{"compound": "Co3NiSi8", "space_group": "I4/mmm", "method": "PBE", "a-axis length [Å]": 5.387, "lattice parameter c [Å]": 10.73, "ρ [g/cm³]": 4.907, "mean nearest-neighbour distance [Å]": 2.325, "d_min(Co–first shell) [Å]": 2.323, "longest Co–neighbour distance in the first coordination sphere [Å]": 2.323}
{"compound": "SnSiGe2", "space_group": "R3m", "system": "under uniaxial strain of -2.4% in the [0001] direction", "method": "r2SCAN", "N(E) within ~0.2 eV of E_F [states/eV per atom]": 0.032}
{"compound": "AlBAs2", "space_group": "Pmm2", "method": "LDA", "calculated E_g [eV]": 0.38}
{"compound": "Rb2Sn2O5", "space_group": "P4/mmm", "system": "+2.4% uniaxial strain along [100], other dimensions held", "method": "PBEsol", "remark": "doubtful", "N(E) within ~0.2 eV of E_F [states/eV per atom]": 0.144}
{"compound": "PdK2Br4", "space_group": "P4/mmm", "method": "PET-OMat-S (machine-learned potential)", "E_form [eV/atom]": -1.31, "measured": "formation enthalpy -938.1 kJ/mol (298.15 K, National Bureau of Standards selected thermochemical value)"}
{"compound": "Fe2CoNi", "space_group": "Pmm2", "system": "+1.2% shear strain between [001] and [010]", "method": "SevenNet-0 (machine-learned potential)", "elastic strain energy [meV/atom]": 0.104, "shear stress σ_s [GPa]": 0.253}
{"compound": "YLaS3", "space_group": "P3m1", "method": "PBE", "average volume per atom [Å^3/atom]": 25.2}
{"compound": "Hf3SnGe4", "space_group": "P3m1", "method": "PBE", "average volume per atom [Å^3/atom]": 26.8}
{"compound": "C15 Cr2Nb", "system": "(111) in-plane biaxial strain of +1%", "method": "PBE", "N(E) within ~0.2 eV of E_F [states/eV per atom]": 1.108, "elastic strain energy [meV/atom]": 2.308, "⟨σ_∥⟩ (tension positive) [GPa]": 2.988}
{"compound": "ReMo2ZrS8", "space_group": "P3m1", "method": "PBE", "remark": "doubtful", "N(E) within ~0.4 eV of E_F [states/eV per atom]": 0.282}
{"compound": "Ca2Mg2Fe6O13", "space_group": "Pm", "method": "PBE+U", "average volume per atom [Å^3/atom]": 12.3}
{"compound": "ZnHg2Te3", "space_group": "C2", "system": "under uniaxial strain of +0.5% in the [100] direction", "method": "PBE", "longest Te–neighbour distance in the first coordination sphere [Å]": 2.769, "mean lateral strain ε_lat [%]": -0.279}
{"compound": "Zn2BeMgS4", "space_group": "R3m", "system": "under uniaxial strain of -1.2% in the [1-100] direction", "method": "PBEsol", "electron effective mass m* [mₑ]": 0.22}
{"compound": "PbZrS", "space_group": "P4/nmm", "system": "under 1.5 GPa", "method": "PBEsol", "average volume per atom [Å^3/atom]": 21.0}
{"compound": "Sn4ZnS5", "space_group": "I4/mmm", "method": "PET-OMAD-S (machine-learned potential)", "average volume per atom [Å^3/atom]": 22.8}
{"compound": "NiBNP", "space_group": "P-6m2", "system": "-1.2% biaxial strain in the (0001) plane", "method": "rev-vdW-DF2", "a-axis length [Å]": 3.110, "lattice parameter c [Å]": 6.452, "ρ [g/cm³]": 3.516, "mean nearest-neighbour distance [Å]": 1.796, "d_min(P–first shell) [Å]": 1.796, "longest P–neighbour distance in the first coordination sphere [Å]": 1.796}
{"compound": "Zr2LaKO6", "space_group": "Fm-3m", "method": "PBE", "remark": "doubtful", "directionally averaged hole effective mass (harmonic mean) [mₑ]": 1.418}
{"compound": "Ge2VBiS5", "space_group": "P3m1", "system": "at 1.5 GPa", "method": "LDA", "net magnetization [μB per atom]": 0.22}
{"compound": "Mo3WSeTe7", "space_group": "Pm", "system": "(001) in-plane biaxial strain of +2.4%, no out-of-plane cell relaxation", "method": "r2SCAN+D3(BJ)", "N(E) within ~0.4 eV of E_F [states/eV per atom]": 0.317, "⟨σ_∥⟩ (tension positive) [GPa]": 3.901}
{"compound": "Hg2SrSi2", "space_group": "Imm2", "system": "(001) in-plane biaxial strain of +1.2%", "method": "PBE", "longest Si–neighbour distance in the first coordination sphere [Å]": 2.791, "(001) out-of-plane strain [%]": -0.739}
{"compound": "Sn2Cd3Pt3", "space_group": "Pm", "system": "under uniaxial strain of +3% in the [001] direction", "method": "PBEsol", "average volume per atom [Å^3/atom]": 19.4}
{"compound": "MgRuP2", "space_group": "R3m", "system": "on the lattice of CdRuP2", "method": "PBEsol", "average Fermi velocity [10⁵ m/s]": 3.332}
{"compound": "Au2LiRb", "space_group": "P4/mmm", "method": "PBE", "remark": "doubtful", "average Fermi velocity [10⁵ m/s]": 6.207}
{"compound": "AgPO3", "space_group": "Fd-3m", "method": "PBEsol", "remark": "without LO-TO splitting", "highest Γ-point phonon frequency [1/cm]": 824}
{"compound": "HfN", "space_group": "P-6m2", "method": "WC", "bulk modulus B_0 [GPa]": 256, "measured": "HfN (Fm-3m): bulk modulus 260 GPa"}
{"compound": "TaSTe", "space_group": "F-43m", "system": "on the lattice of ReSTe", "method": "HSE06+D3(BJ)", "calculated E_g [eV]": 0.00}
{"compound": "Ge3Si", "space_group": "P-4m2", "system": "shear strain of +4.5% between the [100] and [001] directions", "method": "PBEsol", "mean nearest-neighbour distance [Å]": 2.408, "d_min(Ge–first shell) [Å]": 2.393, "longest Ge–neighbour distance in the first coordination sphere [Å]": 2.477}
{"compound": "BiCoTi", "space_group": "F-43m", "method": "PET-OMat-S (machine-learned potential)", "longitudinal acoustic velocity (polycrystalline average) [km s⁻¹]": 4.602, "polycrystalline transverse sound velocity [km s⁻¹]": 2.466, "Debye temperature (elastic) [K]": 311.2}
{"compound": "BaKF3", "space_group": "Pm-3m", "method": "PBEsol", "frequency of the lowest Γ-point optical mode (negative values denote imaginary frequencies) [1/cm]": -168.3, "average high-frequency dielectric constant": 2.410, "directionally averaged long-wavelength refractive index": 1.552, "extraordinary minus ordinary refractive index": 0.000}
{"compound": "GaInAsSb", "space_group": "Cm", "method": "PBE", "a-axis length [Å]": 16.30, "cell parameter along the b axis [Å]": 4.364, "lattice parameter c [Å]": 10.45, "ρ [g/cm³]": 5.309, "mean nearest-neighbour distance [Å]": 2.612, "∠(a, c) of the conventional cell [°]": 105.8}
{"compound": "MoVSe3S", "space_group": "P3m1", "method": "LDA", "net magnetization [μB per atom]": 0.07}
{"compound": "Mo3Ta", "space_group": "Pm-3n", "method": "EAM (force field)", "remark": "without LO-TO splitting", "highest Γ-point phonon frequency [1/cm]": 329}